Simulation summary

Ga3Al3P2Sb4 (Cm) | PET-OMAD-S (machine-learned potential) | volume per atom: 25.7 Å^3/atom
NbSi (F-43m) | PBEsol | volume per atom: 23.2 Å^3/atom
ScMn2Ga5 (I4/mmm), spins alternating (101) planes | PBEsol | volume per atom: 14.9 Å^3/atom
Hg2GeTe4 (I-4), -2% biaxial strain in the (100) plane | r²SCAN | volume per atom: 32.9 Å^3/atom
GeBi6Te10 (R-3m), -1.2% biaxial strain in the (0001) plane | PET-MAD-S 1.6+D3(BJ) (machine-learned potential) | volume per atom: 33.5 Å^3/atom
Hf4CO (Cmmm) | HSE06 | volume per atom: 15.8 Å^3/atom
Pt5CoAl4 (P4/mmm) | PET-OMat-S (machine-learned potential) | volume per atom: 14.4 Å^3/atom
B2 YbZn | MS0 | volume per atom: 22.0 Å^3/atom; vs experimental value: volume = 23.90 Å³/atom (diffraction)
Lu3CuGeS7 (P63), at 10 GPa | MACE-MPA-0+D3(BJ) (machine-learned potential) | volume per atom: 17.0 Å^3/atom
CoPtNi2Si4 (I4mm), I4mm order with 20% unlike pairs | PBEsol (remark: doubtful: it relaxed to a cell whose proportions differ from the given one's by over 8%) | volume per atom: 11.9 Å^3/atom
ScInO3 (P2/m) | MACE-MPA-0 (machine-learned potential) | volume per atom: 20.8 Å^3/atom
C6H5IN2 (P-1) | r2SCAN+D3(BJ) | volume per atom: 13.2 Å^3/atom
C6Al2Cl10N2S4 (P-1), at 0.5 GPa | LDA | volume per atom: 19.5 Å^3/atom; vs experimental value: C6Al2Cl10N2S4 (P-1) at ambient pressure: volume = 22.63 Å³/atom (293 K, diffraction)
C5H4P2O3Se2 (P-1), at 2 GPa | PET-OMat-S+D3(BJ) (machine-learned potential) | volume per atom: 12.8 Å^3/atom
Ba2Nb5O9 (P4/mmm), +2% biaxial strain in the (001) plane | r²SCAN | volume per atom: 13.7 Å^3/atom; vs experimental value: unstrained Ba2Nb5O9 (P4/mmm): volume = 13.29 Å³/atom (diffraction)
SeS (P1) | PET-MAD-S 1.6+D3(BJ) (machine-learned potential) (remark: doubtful: it relaxed to a cell whose proportions differ from the given one's by over 8%) | volume per atom: 26.8 Å^3/atom
TaW5 (C2/m) | r²SCAN | volume per atom: 16.2 Å^3/atom
In7NAs6 (R3m) | PBEsol | volume per atom: 26.3 Å^3/atom
SnGe3Se2Te2 (R3m), -1.5% uniaxial strain along [1-100] | r2SCAN+rVV10 | volume per atom: 26.1 Å^3/atom
C16H4F6P2Se2 (P-1) | r2SCAN+D3(BJ) | volume per atom: 12.7 Å^3/atom
VRuPd2 (P4/mmm) | r²SCAN | volume per atom: 14.0 Å^3/atom
AgH4WNSe4 (I-4) | PET-OMAD-S+D3(BJ) (machine-learned potential) | volume per atom: 16.4 Å^3/atom
C4H4N8 (P21/c), at 1 GPa | r2SCAN+D3(BJ) | volume per atom: 9.6 Å^3/atom; vs experimental value: C4H4N8 (P21/c) at ambient pressure: volume = 10.18 Å³/atom (100 K, diffraction)
KAlSiO4 (I-4) | HSE06 | volume per atom: 15.5 Å^3/atom; vs experimental value: KAlSiO4 (P63): volume = 14.35 Å³/atom (diffraction)